| crystal | symmetry | case | theory | remark | V/N [Å³ per atom] | experimental value |
|---|---|---|---|---|---|---|
| In2AlGaO6 | Imm2, orthorhombic | - | MACE-MPA-0 (machine-learned potential) | - | 16.3 | - |
| zinc aluminate | Pnma, orthorhombic | - | GGA-PBE | - | 9.7 | ZnAl2O4 (Fd-3m): volume 9.44 Å³/atom (diffraction) |
| cesium platinum iodide | Fm-3m, cubic | - | r²SCAN | - | 43.0 | volume 40.73 Å³/atom (diffraction) |
| TiTaWMo | Cmm2 | -0.8% biaxial strain in the (010) plane | GGA-PBE | - | 16.4 | - |
| rhombohedral BaTiO3 | R3m | +1% biaxial strain in the (0001) plane | rigid-ion Morse (force field) | doubtful | 13.0 | unstrained BaTiO3 (R3m): volume 12.84 Å³/atom (diffraction) |
| MoSeTe | P3m1, trigonal | (0001)-plane biaxial strain: +0.75% | rev-vdW-DF2 | - | 23.2 | - |
| WSSe | R3m | - | r²SCAN+rVV10 | - | 19.3 | - |
| Ga2TeS | R-3m, rhombohedral | - | r²SCAN | - | 21.4 | - |
| WGeSi2O8 | P3m1 | - | GGA-PBEsol | - | 21.5 | - |
| FeMn3Zn4 | P4/mmm, tetragonal | (001)-plane biaxial strain: +1% | GGA-PBEsol | - | 12.6 | - |
| MoWS2Se2 | P-6m2, hexagonal | - | PBE+D3(BJ) | - | 18.5 | - |
| LaCuPCl | R3m, rhombohedral | - | GGA-PBE | - | 32.2 | - |